Computed values

crystal	symmetry	case	method	result	experiment
zinkosite (ZnSO$_{4}$)	-	(100) biaxial strain, ε = -2%	PBE	volume per atom 12 Å^3/atom	unstrained ZnSO4 (Pnma): volume 11.55 Å³/atom (diffraction)
zinc-blende Si$_{0.5}$Ge$_{0.5}$	F-43m	-	revPBE	theoretical smallest direct gap 1.211 eV	-